Simulation summary

ordered Ge0.3Si0.7 in #160 by Tersoff (force field) -> volume 21 Å³ per atom
magnesium zirconium oxide (Mg2ZrO4) in #74, uniaxial strain ε = +2% along [010] by rigid-ion Morse (force field) -> volume 12 Å³ per atom
hafnium niobium titanium oxide (HfNbTi2O8) in #35, [100], [001] shear strain component = +4.5% by PBE+U (remark: doubtful) -> density of states within about 0.4 eV of the Fermi level 0.358 states/eV per atom
RuCuAl4 in P4/mmm by TPSS -> density of states within about 0.2 eV of the Fermi level 0.342 states/eV per atom
layered alpha-lithium aluminate, (0001) biaxial strain, ε = -2.4% by PBEsol -> volume 8 Å³ per atom [measured: unstrained LiAlO2 (P41212): volume 10.52 Å³/atom (diffraction)]
Li3GeC2 in #44 by HSE06@PBE -> calculated band gap 1.6 eV
W3Ti intermetallic in #65, constrained to the W3Mo lattice by PBEsol -> mean distance to the nearest neighbour 2.723 Å, mean distance from the Ti site to its 8 nearest neighbours 2.732 Å
indium in #225 by PBEsol -> density 7.431 g/cm³, mean distance to the nearest neighbour 3.311 Å, lattice constant a 4.682 Å, mean distance from the In site to its 12 nearest neighbours 3.311 Å [measured: In (A6, I4/mmm): density 7.31 g/cm³ (298 K)]